In₃GaP₃As in No. 8 (-1.2% equibiaxial strain in (001)) was studied in DFT-HSE06, where its calculated bandgap energy equals 1.17 eV. In the lab, Y2Fe2CSi2 (C2/m) shows a band gap of 0 eV (a metal, no gap). Y₂Fe₂CSi₂ in No. 12 was studied in DFT-HSE06, where its calculated bandgap energy equals 0.00 eV. Within HISS+SOC, SnZr₃CGe₃ in No. 156 is found to have a calculated bandgap energy of 0.00 eV. ScHf₃N₄ in No. 65 (keeping the ScTi₃N₄ lattice) was studied in DFT-HSE06, where its calculated bandgap energy equals 0.00 eV. Sc₂AuIn in No. 123 (P = 1 GPa) was studied in revTPSS, where its calculated bandgap energy equals 0.00 eV. Within GW (G0W0 from r2SCAN), AsSI in P3m1 (on the lattice of SbSI) is found to have a calculated bandgap energy of 1.96 eV. Within DD-PBE0, BaSrCdMoO₆ in No. 216 is found to have a calculated bandgap energy of 4.06 eV. Within DFT-HSE06, LiBeAs in No. 186 is found to have a calculated bandgap energy of 1.97 eV. CoPdSn₄ in No. 123 was studied in HSE03, where its calculated bandgap energy equals 0.00 eV. Within DFT-HSE06, CaTlSbBr₃Cl₃ in No. 1 is found to have a calculated bandgap energy of 3.57 eV. Within mBJ, NbIrSn in No. 216 is found to have a calculated bandgap energy of 0.72 eV. Within r2SCAN0, La₃Tl₃S₃TeSe₂ in No. 8 is found to have a calculated bandgap energy of 3.26 eV. Within DFT-HSE06, YIn₄As₅ in No. 119 is found to have a calculated bandgap energy of 0.66 eV. V₂CoC in No. 160 (keeping the V₂IrC lattice) was studied in DFT-PBEsol, where its calculated bandgap energy equals 0.00 eV. CaLaPtCu in No. 156 was studied in HSE03+SOC, where its calculated bandgap energy equals 0.00 eV. NbMo₂ in No. 69 was studied in DFT-PBEsol, where its calculated bandgap energy equals 0.00 eV.